Measurements on CeCuSi (P63/mmc) find a volume of 20.44 Å³/atom (diffraction). When CeCuSi (space group P63/mmc, No. 194) is calculated with DFT-PBEsol, the V/N is 19.0 Å³ per atom.

When Cr6PdPtN2 (space group Fm-3m, No. 225) (+6.75% shear deformation between [001] and [110]) is calculated with SevenNet-l3i5 (machine-learned potential) (remark: without LO-TO splitting), the highest phonon wavenumber at q = 0 (without LO–TO splitting) is 578 1/cm.